First-principles data

* WCr2, (001) film, about 13 Å thick: WC (remark: doubtful) vacuum work function 3.12 eV
* CaYCuTe₃ (calcium yttrium copper telluride) in P2₁/m, (010) face, 8.4 Å thick: DFT-r2SCAN E_vac − E_CBM 3.34 eV
* (100)-oriented CaSbO₄ surface in P-1, 15.4 Å thick: HSEsol E_vac − E_CBM 3.84 eV
* Ag₁₂In₂Sn intermetallic in I4/m: SCAN+rVV10 computed band gap 0.00 eV
* Rb₂KCoH₆ (rubidium potassium cobalt hydride) in Fm-3m, (110) face, 5.9 Å thick: DFT-HSE06 specific surface energy 0.36 J m-2
* Ca₄YSe₅ (calcium yttrium selenide) in I4/mmm, (110) face, 11.6 Å thick: HISS computed band gap 0.00 eV
* YRhGe (yttrium rhodium germanide) in Pnma, (110) face, 5.4 Å thick: DFT-r2SCAN ⟨d_NN⟩ 2.552 Å, extent of the slab's atomic coordinates along the surface normal 4.431 Å, minimum nearest-neighbour distance 2.346 Å
* FrSnAs (francium tin arsenide) in P6₃mc: r2SCAN+rVV10+SOC electron effective mass 0.23 m0
* CdHgZnSe₃ (cadmium mercury zinc selenide) in P1: DFT-HSE06 computed maximum bandgap in the neighbourhood of the Fermi energy 1.067 eV, computed HOMO-LUMO gap 1.067 eV
* Ca₃SiO in Imma, Br dopant on a Si site (BrSi), 1 out of 6: PET-OMat-S (machine-learned potential) substitution energy E_sub 0.65 eV
* Sc₈C₂O in C2/m: DFT-PBEsol formation energy -0.80 eV/atom
* Y2InN in Cmcm, (001) surface, 9.6 Å film: r2SCAN+D3(BJ) vacuum work function 3.00 eV
* Y6SbTe3S2 in C2/m, (010) surface, 6.2 Å film: DFT-HSE06 vacuum work function 2.58 eV
* Cr₅Fe₃ intermetallic in Cmmm, (010) face, 9.9 Å thick: SevenNet-l3i5 (machine-learned potential) specific surface energy 3.38 J m-2
* YbOs2 in P63/mmc, neutral Os vacancy (6-fold site), 36-atom cell: DFT-r2SCAN (remark: doubtful) mean density of states in a window of roughly ±0.4 eV centred on E_F 3.070 states/eV per atom
* (110)-oriented Pb₂SSe surface in I4₁/amd, 10.6 Å thick: DFT-HSE06 computed minimum vertical band gap 0.529 eV; vs lab value: bulk PbS0.5Se0.5 (alloy, Fm-3m): band gap = 0.33 eV (300 K)
* IrIn5 in I4/mcm, (100) surface, 3.5 Å film: DFT-PBEsol mean density of states in a window of roughly ±0.2 eV centred on E_F 0.430 states/eV per atom
* Ti₆ZnTe₂ (titanium zinc telluride) in P-62m, (10-10) face, 18.3 Å thick: optB86b-vdW vacuum work function 3.83 eV
* Cu3AsSe4 in I-42m, B substituting for Cu (site 1 of 2), 1 in 12: DFT-HSE06 mean density of states in a window of roughly ±0.4 eV centred on E_F 0.240 states/eV per atom
* Ag₂In₃ intermetallic in C2/m, (100) face, 9.0 Å thick: rev-vdW-DF2 (remark: doubtful: it includes the strain energy of another functional's geometry) specific surface energy 0.49 J m-2
* wolframite-type scandium orthoniobate, Li dopant on a Sc site (LiSc), 1 out of 8: MS-PBEl (remark: doubtful: it includes the strain energy of another functional's geometry) substitution energy E_sub 8.28 eV
* D03 Fe₃Ga in Fm-3m, Cu dopant on a Fe site (CuFe) (next to 8 Fe), 1 out of 24: LDA (VWN) mean density of states in a window of roughly ±0.4 eV centred on E_F 1.000 states/eV per atom, spin polarization near the Fermi level -23.37 %, net spin magnetisation per cell 43.69 μB, maximum site-projected spin moment 2.373 μB
* Sc₃Cu₄Sn₂ intermetallic in P31m, neutral vacant Sc site (VSc), 27-atom supercell: DFT-PBEsol mean density of states in a window of roughly ±0.4 eV centred on E_F 0.625 states/eV per atom
* ZnCrAlS₄ (zinc chromium aluminum sulfide) in Imma, neutral Al-on-Zn antisite (AlZn), 28-atom supercell: PBEsol+U computed maximum bandgap in the neighbourhood of the Fermi energy 0.974 eV, computed HOMO-LUMO gap 0.000 eV